Simulation summary

We ran LDA on a S<sub>Cl</sub> center (13-fold site) in CaBaF<sub>2</sub>Cl<sub>2</sub> [P4mm] (12.5% S) and found that its lattice constant a is 4.038 Å, its lattice constant c is 6.908 Å, its mean distance from the doped site to its 13 nearest neighbours is 3.328 Å and its change in volume per atom is 0.325 %.
We ran r2SCAN on In<sub>3</sub>AsSb<sub>2</sub> [I-4m2] and found that its lattice constant a is 4.539 Å, its lattice constant c is 19.18 Å, its density is 5.570 g/cm³, its mean distance to the nearest neighbour is 2.757 Å and its shortest distance between two atoms is 2.696 Å.
When a Te<sub>Sb</sub> center in Zn<sub>2</sub>CaSb<sub>2</sub> [P-3m1] (1 in 12) is calculated with PBEsol, the lattice constant a is 4.452 Å, the lattice constant c is 7.268 Å, the mean distance from the doped site to its 4 nearest neighbours is 2.832 Å and the change in volume per atom is 0.513 %.
When AlInPSb [Pmm2] is calculated with PBEsol, the lattice constant a is 4.205 Å, the lattice constant b is 4.274 Å and the lattice constant c is 6.004 Å.
When a C<sub>N</sub> center (next to 3 Al and 1 Sc) in ordered Sc<sub>0.5</sub>Al<sub>0.5</sub>N [P3m1] (1 in 18) is calculated with PBEsol, the lattice constant a is 3.351 Å, the lattice constant c is 5.071 Å, the mean distance from the doped site to its 4 nearest neighbours is 2.085 Å and the change in volume per atom is 0.546 %.
We ran PBE on a Ta<sub>W</sub> center in WNb<sub>3</sub>Hf<sub>2</sub>N<sub>6</sub> [P3m1] (1 in 4) and found that its lattice constant a is 3.012 Å, its lattice constant c is 16.78 Å, its mean distance from the doped site to its 6 nearest neighbours is 2.203 Å and its change in volume per atom is 0.139 %.
We ran r2SCAN on Pb substituting for Nb (site 1 of 3) in HfTa2Nb3N6 [Pm] (1 in 6) and found that its lattice constant a is 3.043 Å, its lattice constant b is 5.620 Å, its lattice constant c is 8.012 Å, its mean distance from the doped site to its 6 nearest neighbours is 2.452 Å and its change in volume per atom is 4.006 %.
As measured, CoTi (Pm-3m) has a = 2.994 Å (cubic). We ran PBEsol on CoTi [Pm-3m] and found that its lattice constant a is 2.941 Å, its density is 6.975 g/cm³, its mean distance to the nearest neighbour is 2.547 Å and its shortest distance between two atoms is 2.547 Å.
When CrOCl (Pmmn) is measured, a = 3.179 Å (on the paper's own axes). We ran r²SCAN+rVV10 on chromium(III) oxychloride [Pmmn] and found that its lattice constant a is 3.184 Å, its lattice constant b is 3.859 Å and its lattice constant c is 7.672 Å.
We ran PBE on an Al<sub>Si</sub> center in ordered Ge<sub>0.5</sub>Si<sub>0.5</sub>O<sub>2</sub> [Cmmm] (1 in 4) and found that its lattice constant a is 6.186 Å, its lattice constant b is 6.205 Å, its lattice constant c is 2.824 Å, its mean distance from the doped site to its 6 nearest neighbours is 1.897 Å and its change in volume per atom is 1.873 %.
We ran PBEsol on As substituting for Si in Ti2SiGe [C2/m] (12.5% As) and found that its lattice constant a is 8.364 Å, its lattice constant b is 3.628 Å, its lattice constant c is 4.460 Å, its mean distance from the doped site to its 12 nearest neighbours is 2.842 Å and its change in volume per atom is 0.917 %.
When a Cd<sub>Zn</sub> center in ZnMgGe<sub>2</sub>O<sub>6</sub> [R3] (1 in 4) is calculated with PBE, the lattice constant a is 5.050 Å, the lattice constant c is 14.15 Å, the mean distance from the doped site to its 3 nearest neighbours is 2.163 Å and the change in volume per atom is 1.953 %.
When substitutional vanadium on the tungsten site in 2H-tungsten ditelluride (1 in 8) is calculated with rev-vdW-DF2, the lattice constant a is 3.544 Å, the lattice constant c is 13.99 Å, the mean distance from the doped site to its 6 nearest neighbours is 2.691 Å and the change in volume per atom is -0.450 %.
When ordered Ta<sub>0.5</sub>Nb<sub>0.5</sub>N [P-6m2] is calculated with PBEsol, the lattice constant a is 2.951 Å, the lattice constant c is 5.537 Å, the density is 12.01 g/cm³, the mean distance to the nearest neighbour is 2.193 Å and the mean distance from N to its 6 nearest neighbours is 2.195 Å.
We ran PBE+D3(BJ) on a P<sub>Se</sub> center in antimony selenoiodide [Pnma] (1 in 8) and found that its lattice constant a is 8.640 Å, its lattice constant b is 4.069 Å, its lattice constant c is 10.40 Å, its mean distance from the doped site to its 3 nearest neighbours is 2.623 Å and its change in volume per atom is -1.049 %.
We ran PBEsol on a Pt<sub>Pd</sub> center (next to 3 Li, 1 Na and 8 Pd) in ordered Na<sub>0.5</sub>Li<sub>0.5</sub>Pd<sub>3</sub> [C2/m] (under +2% of biaxial strain in the (001) plane ({101} on the underlying tetragonal axes), 16.7% Pt) and found that its lattice constant a is 8.941 Å, its lattice constant b is 3.932 Å, its lattice constant c is 7.545 Å, its mean distance from the doped site to its 12 nearest neighbours is 2.745 Å and its change in volume per atom is 0.347 %.